First-principles data

[DFT (r2SCAN)] Hf4CN2 (space group C2/m): bulk modulus = 220 GPa
[DFT (r2SCAN)] AuSi2Sb3 (space group Cc): bulk modulus = 60 GPa
[r2SCAN+U] FeCoLi2O4 (space group R-3m, rhombohedral): bulk modulus = 147 GPa
[DFT (r2SCAN)] hexagonal InGaO3 (space group P63/mmc): bulk modulus = 198 GPa
[DFT (r2SCAN)] Cu2BN (space group P-3m1, trigonal): bulk modulus = 92 GPa
[r2SCAN+U] W2CrLi2O8 (space group P-1, triclinic): bulk modulus = 123 GPa
[r2SCAN+rVV10] Zn2LiCsTe3 (space group P4_2/mmc, tetragonal): bulk modulus = 32 GPa
[r2SCAN+U] V4Hf3O16 (space group C2, monoclinic), spin-unpolarized: bulk modulus = 158 GPa
[r2SCAN+rVV10] NOF3 (space group P6_3mc, hexagonal): bulk modulus = 7 GPa
[r2SCAN+U] W3Bi17O33 (space group P1, triclinic): bulk modulus = 47 GPa
[DFT (r2SCAN)] Na3IrB (space group P4/nmm): bulk modulus = 24 GPa
[r2SCAN+rVV10] PbCa2GeTe4 (space group Cm, monoclinic): bulk modulus = 38 GPa
[r2SCAN+rVV10] Ga3GeSbAs2 (space group Imm2, orthorhombic): bulk modulus = 67 GPa
[DFT (r2SCAN)] chalcopyrite AlCuS2: bulk modulus = 88 GPa [lab value: bulk modulus = 99 GPa (300 K, X-ray diffraction under pressure)]
[DFT (r2SCAN)] Sc5Ge3 (space group P6_3/mcm, hexagonal): bulk modulus = 91 GPa
[r2SCAN+rVV10] LuSi3O (space group P-3m1): bulk modulus = 110 GPa